First-principles data

With LDA, we obtain for rhombohedral CrCoF$_{6}$ (chromium cobalt fluoride) (R$\bar{3}$) a density of electronic states g(E) within roughly 0.2 eV on either side of the Fermi level of 0.807 states/eV per atom, a spin polarisation of the electronic states near the Fermi level of -100 % and a highest spin moment of any atom of 2.828 Bohr magnetons.
With HSE06, we obtain for MoPO5 (C2/c) a highest spin moment of any atom of 0.877 Bohr magnetons.
With MACE-MPA-0 (machine-learned potential), we obtain for BaNiGe3 (I4mm) an elastic stiffness constant C$_{44}$ of 39.69 GPa, a Voigt-Reuss-Hill Poisson ratio ν$_{VRH}$ of 0.264, a longitudinal sound velocity v$_{l}$ (polycrystalline) of 4.220 km/s, a shear sound speed (polycrystalline) of 2.391 km/s and a Debye temperature from elastic constants of 287.2 K.
Calculations on triclinic C$_{6}$H$_{4}$F$_{4}$Br$_{2}$P$_{2}$ (P$\bar{1}$) with r²SCAN+D3(BJ) yield a calculated smallest valence-to-conduction band gap at the same k-point of 3.215 eV.
Calculations on monoclinic Ag$_{2}$ZnSiSe$_{2}$Te$_{2}$ (C2) (uniaxial strain ε = -1% along [100]) with PBEsol yield a calculated smallest valence-to-conduction band gap at the same k-point of 0.268 eV.
Calculations on monoclinic Ca$_{2}$LaYGa$_{4}$Si$_{4}$ (C2/m) with r²SCAN yield a mean distance between the gallium site and the 3 closest atoms of 2.401 angstrom.
With evGW@r²SCAN, we obtain for monoclinic MnS$_{6}$F$_{2}$ (C2/m) (ferromagnetic (110) planes stacked antiferromagnetically) a calculated band-gap energy of 3.7 eV.
Calculations on triclinic C$_{6}$H$_{16}$Al$_{2}$Cl$_{4}$N$_{2}$ (P$\bar{1}$) (uniaxial strain ε = -0.5% along [010]) with rVV10 yield a mean atomic volume of 11 A^3/atom.
With HSE06+D3(BJ), we obtain for HfO3 (Cmcm) (-0.5% biaxial strain in the (010) plane) a calculated smallest valence-to-conduction band gap at the same k-point of 5.534 eV and a median of the energy distribution of optical transitions of 12.01 eV.
With WC, we obtain for Yb3InC (Pm-3m) (-1.5% uniaxial strain along [111]) a calculated band-gap energy of 0.0 eV.
With HSE06, we obtain for HfScIr2 (P42/mmc) (+1.2% uniaxial strain along [100]) (remark: doubtful: the cells may differ in a second way, such as a distortion that only some of them made, so their differences needn't come from the stated change) a density of electronic states g(E) within roughly 0.4 eV on either side of the Fermi level of 0.417 states/eV per atom.
Calculations on orthorhombic Hf$_{3}$NbCN$_{2}$ (Imm2) with PBEsol yield a density of electronic states g(E) within roughly 0.2 eV on either side of the Fermi level of 0.440 states/eV per atom.
With r²SCAN+rVV10, we obtain for tetragonal K$_{2}$HfBr$_{5}$I (I4mm) (at the lattice parameters of Tl$_{2}$HfBr$_{5}$I) a photon energy at which the absorption coefficient reaches 10 μm⁻¹ of 3.374 eV, a reflectance (589 nm) of 12.47 %, a n(589 nm) of 2.092, an imaginary part of the refractive index at 589 nm of 0.000, a n(193 nm) of 2.046 and an imaginary part of the refractive index at 193 nm of 0.556.
As measured, Mn3Ga (I4/mmm) has a saturation moment per atom of 0.25 μB (tetragonal D0_22, approximate value). With r²SCAN, we obtain for D022-Mn$_{3}$Ga (I4/mmm) (remark: not the ground state) a magnetic moment per atom of 1.5 μB/atom.
With SevenNet-l3i5 (machine-learned potential), we obtain for tetragonal Fe-Co-Al compound FeCoAl$_{2}$ (P4/mmm) a mean atomic volume of 12 A^3/atom.
With r²SCAN, we obtain for orthorhombic Ti$_{2}$Pd$_{3}$NiGe$_{3}$ (titanium palladium nickel germanide) (Amm2) an a of 3.707 angstrom, a b-axis lattice constant of 11.29 angstrom, a unit-cell parameter c of 6.513 angstrom, a theoretical density of 8.428 g/cm^3, a mean nearest-neighbor separation of 2.534 angstrom and a shortest Ni–neighbor distance in the first coordination shell of 2.486 angstrom.
With PBEsol, we obtain for trigonal CrTiNbN$_{3}$ (chromium titanium niobium nitride) (P3m1) a ΔH$_{f}$ of -1.2 eV per atom.
Calculations on Y2Hf2Ni3 (R-3m) with SevenNet-0 (machine-learned potential) yield a ΔH$_{f}$ of -0.3 eV per atom.
With LAK, we obtain for tetragonal Sc-Cd-In compound Sc$_{3}$Cd$_{2}$In (P4/mmm) a density of electronic states g(E) within roughly 0.2 eV on either side of the Fermi level of 0.799 states/eV per atom.
Calculations on monoclinic GeSi$_{7}$ (Cm) (+1.6% (010) biaxial strain) with MACE-MPA-0 (machine-learned potential) yield a mean atomic volume of 21 A^3/atom.
With PBEsol, we obtain for rutile WO2 (P42/mnm) (at 3 GPa) a calculated band-gap energy of 0.0 eV.
With HSEsol, we obtain for Ruddlesden-Popper Ba$_{2}$ZrO$_{4}$ (I4/mmm) (uniaxial strain ε = +1% along [001]) a photon energy at which the absorption coefficient reaches 10 μm⁻¹ of 5.549 eV, a reflectance (589 nm) of 11.26 %, a n(589 nm) of 2.010, an imaginary part of the refractive index at 589 nm of 0.000, a n(193 nm) of 2.749 and an imaginary part of the refractive index at 193 nm of 0.744.
With SCAN+rVV10, we obtain for trigonal Zr$_{5}$Se$_{6}$Te$_{4}$ (P$\bar{3}$m1) (+1% (0001) biaxial strain) a density of electronic states g(E) within roughly 0.4 eV on either side of the Fermi level of 0.241 states/eV per atom.
With PBEsol, we obtain for rhombohedral Y$_{3}$ScO$_{6}$ (yttrium scandium oxide) (R$\bar{3}$) (+2.25% (10$\bar{1}$0) biaxial strain) a conduction-band effective mass of 0.54 m₀.
Calculations on monoclinic KLiMg$_{3}$O$_{4}$ (potassium lithium magnesium oxide) (Cm) with HSE06 (remark: doubtful: the result may have an error that comes from the set-up or the analysis) yield an avg. 1NN shell distance (Mg site) of 1.972 angstrom.
Calculations on trigonal Ba-Eu-Ir-Zn compound BaEuIrZn$_{6}$ (P3m1) with HISS yield a magnetic moment per atom of 0.8 μB/atom.
With LDA, we obtain for Os2Fe4GaSn (Amm2) (+2.4% biaxial strain in the (010) plane, other dimensions held) a magnetic moment per atom of 1.2 μB/atom.
Experiment gives AgGaSe2 (I-42d) a band gap of 1.8 eV. With PBEsol, we obtain for orthorhombic silver selenogallate (Ama2) a calculated band-gap energy of 0.0 eV.
Calculations on orthorhombic InPS$_{3}$ (Immm) with r²SCAN yield a median of the energy distribution of optical transitions of 5.199 eV.
With HSE06, we obtain for orthorhombic Ti$_{3}$Pd$_{4}$Si$_{4}$ (titanium palladium silicide) (Immm) a density of electronic states g(E) within roughly 0.4 eV on either side of the Fermi level of 0.303 states/eV per atom.
Calculations on tetragonal TlLiHgTe$_{2}$ (thallium lithium mercury telluride) (I$\bar{4}$m2) with HSE06 yield a mean atomic volume of 30 A^3/atom.
As measured, AlP (F-43m) has a band gap of 2.45 eV (300 K, indirect absorption edge). With HSE06, we obtain for 2H-aluminum monophosphide a calculated band-gap energy of 2.7 eV.